formula, symmetry, functional, V/N [A^3/atom], experiment
TiRuOsGe, "P4/nmm, tetragonal", r²SCAN, 13.9, -
CoNiBe2, "P4/mmm, tetragonal", r²SCAN, 8.5, -
NaVCl3, Cmcm, r²SCAN, 24.6, -
BaAlBO4, "P31c, trigonal", r²SCAN, 12.7, -
PdS, P42/mmc, r²SCAN, 18.9, PdS (P42/m): volume 17.08 Å³/atom (diffraction)
Fe2IrTcO8, "P2, monoclinic", r²SCAN, 10.4, -
Li3PaSe4, "I4/mmm, tetragonal", r2SCAN+rVV10, 21.5, -
Cs2FeAuF6, "I4/mmm, tetragonal", r2SCAN+U, 18.8, -
Sr3Zn2O4I2, "I4/mmm, tetragonal", r2SCAN+rVV10, 19.7, -
HfO2, "I41/acd, tetragonal", r2SCANh, 10.8, HfO2 (P21/c): volume 11.53 Å³/atom (diffraction)
Zr3FeSb5, "P63/mcm, hexagonal", r²SCAN, 22.4, -
hexagonal Ti5Si3, -, r²SCAN, 15.3, volume 15.57 Å³/atom (diffraction)
Co5Pt13Sn2, "P4/mmm, tetragonal", PBE, 15.1, -
CaB3C, P4/mbm, r²SCAN, 9.4, -
Eu3Al2F12, P-3, PBE, 15.2, -
MgNiO2, "I41/amd, tetragonal", r2SCAN+U, 9.2, -